Simulation summary

NbN [Fm-3m] by DFT (PBEsol) -> average electron speed at the Fermi level 9.004 10⁵ m/s, isotropic shear modulus μ (Hill approximation) 136.9 GPa, VRH-averaged elastic modulus E 361.7 GPa, C11 716.2 GPa, C12 146.4 GPa, C44 79.75 GPa; vs measured: shear modulus = 165 GPa (Voigt average of elastic constants measured by neutron scattering), Young's modulus = 400 GPa (sound velocity), C11 = 608 GPa (295 K, neutron scattering), C12 = 134 GPa (295 K, neutron scattering), C44 = 117 GPa (295 K, neutron scattering)
Sc2Co3Fe [P63/mmc] by HSE06 hybrid DFT -> magnetization M 1.0 μB/atom
AlGaN2 [P3m1], +2.4% uniaxial strain along [11-20], other dimensions held by r2SCAN meta-GGA -> directional harmonic mean hole mass ⟨1/mh*⟩⁻¹ 0.636 m_0, strain energy Es 7.420 meV atom⁻¹, uniaxial stress (tension positive) 9.159 GPa
InMgCu2Ag2Sc2 [P-4m2] by PET-MAD-S 1.6 (machine-learned potential) -> C44 50.89 GPa, Voigt-Reuss-Hill Poisson ratio ν_VRH 0.340, speed of sound (longitudinal, polycrystalline) 4.324 km/s, shear sound speed (polycrystalline) 2.129 km/s, ΘD (elastic) 272.9 K
Ru-Ni compound Ru8Ni [I4/mmm] by DFT (PBEsol) -> N(E) within ~0.2 eV of EF 1.046 states/eV per atom, isotropic shear modulus μ (Hill approximation) 195.0 GPa, VRH-averaged elastic modulus E 487.8 GPa, C11 609.6 GPa, C12 133.9 GPa, C13 235.2 GPa
AlAg2BSe4 [I-4] by r2SCAN meta-GGA -> directional harmonic mean hole mass ⟨1/mh*⟩⁻¹ 0.771 m_0
barium vanadium sulfide (BaVS3) [Pm-3m] by PBEsol+DMFT -> largest screened d-shell local moment in the paramagnetic phase 0.469 μ_B, instantaneous d-shell moment (maximum over sites) 1.857 μ_B, m*/m_band 1.382
cesium calcium tin oxide (Cs2CaSnO4) [P-1], P-1 order by DFT (PBEsol) -> average electron effective mass 0.35 m_0
U-Mn compound U2Mn [P6/mmm] by DFT-LDA -> N(E) within ~0.2 eV of EF 1.727 states/eV per atom, average electron speed at the Fermi level 2.002 10⁵ m/s, spin polarisation in the vicinity of the Fermi level 7.02 %, largest atomic spin magnetic moment 0.965 μ_B
Cd2AgCu3Si2S4Te4 [C2] by DFT-LDA (remark: doubtful: the gap is so narrow that the bands may be inverted) -> average electron effective mass 0.13 m_0
SrBaGeS4 [P21/m] by LAK -> calculated Eg (direct) 3.360 eV
zirconium mercury antimonide (ZrHg2Sb) [I-4m2] by r2SCAN meta-GGA -> N(E) within ~0.2 eV of EF 0.519 states/eV per atom, average electron speed at the Fermi level 4.382 10⁵ m/s
lanthanum nickel copper silicide (La2NiCuSi4) [Amm2] by MACE-MPA-0 (machine-learned potential) -> formation energy per atom -0.7 eV per atom
UGe2 [Cmmm], +4.5% biaxial strain in the (100) plane by r2SCAN meta-GGA -> magnetization M 0.8 μB/atom; vs measured: unstrained UGe2 (orthorhombic, ferromagnetic, Cmmm): saturation moment per atom = 0.4667 μB
TaLaSrBaO6 [Cm], +1.5% uniaxial strain along [001] by MACE-MPA-0 (machine-learned potential) -> cell volume per atom 16 Å³ per atom
Pt4TaS7Se3 [P3m1], +2.25% shear strain between [1-100] and [0001] by TM -> calculated energy band gap 0.0 eV
RhPdIn2 [P4/mmm], started as P4/mmm (form 1) by LDA (VWN) -> N(E) within ~0.4 eV of EF 0.465 states/eV per atom
TlSiP [R3m] by optB88-vdW -> softest optical mode frequency at q = 0 (negative if unstable) 28.14 1/cm
Sc4Ir3 [R-3m], +1% uniaxial strain along [11-20] by DFT (PBEsol) -> cell volume per atom 18 Å³ per atom
lead mercury zinc telluride (PbHgZnTe3) [I4mm], at 1 GPa by r2SCAN meta-GGA -> lattice parameter along the a axis 4.350 Å, lattice constant c 18.08 Å, ρ 8.307 g/cc, mean NN distance 2.910 Å, shortest Te–neighbor distance in the first coordination shell 2.764 Å, largest Te–ligand distance in the first coordination shell 3.227 Å
iridium rhodium sulfide (Ir2RhS8) [P-1] by vdW-DF2 -> N(E) within ~0.4 eV of EF 0.387 states/eV per atom
HfSnS4 [C2/m] by r²SCAN+D3(BJ) -> average electron effective mass 0.47 m_0
Ru-Rh-Co compound RuRhCo4 [C2/m] by HSE06 hybrid DFT -> calculated energy band gap 0.0 eV
GaBN2 [P-6m2] by r²SCAN+rVV10 -> lattice parameter along the a axis 2.926 Å, ρ 3.604 g/cc, mean NN distance 1.689 Å
Gd-Cu-Al-Ga compound Gd2Cu2AlGa5 [Amm2] by HSE06 hybrid DFT -> magnetization M 1.4 μB/atom
Zr4Ti2WBi [Amm2] by HSE06 hybrid DFT -> cell volume per atom 21 Å³ per atom
Y-Ti-Au compound Y2TiAu6 [P6/mmm] by DFT-LDA -> magnetization M 0.0 μB/atom
AlInAuCuTe4 [I-4], -0.8% biaxial strain in the (110) plane by HISS -> calculated energy band gap 1.2 eV
zinc tungsten oxide (ZnWO4) [C2] by HSE06 hybrid DFT -> energy per atom referenced to the P2/c atomic arrangement 154.3 meV atom⁻¹
SrAgAs [P-6m2] by r2SCAN meta-GGA -> C33 87.18 GPa, C44 20.54 GPa, Voigt-Reuss-Hill Poisson ratio ν_VRH 0.267, speed of sound (longitudinal, polycrystalline) 4.013 km/s, shear sound speed (polycrystalline) 2.263 km/s, ΘD (elastic) 255.2 K; vs measured: SrAgAs (P63/mmc): Debye temperature = 220 K (single crystal, calorimetric, low-temperature Cp/T fit with T^3 and T^5 terms)
yttrium barium gold oxide (YBa2Au3O6) [P4/mmm] by DFT (PBEsol) -> cell volume per atom 17 Å³ per atom
ZrSn2S4Te2 [P-3m1], at 8 GPa by r²SCAN+rVV10 -> calculated energy band gap 0.0 eV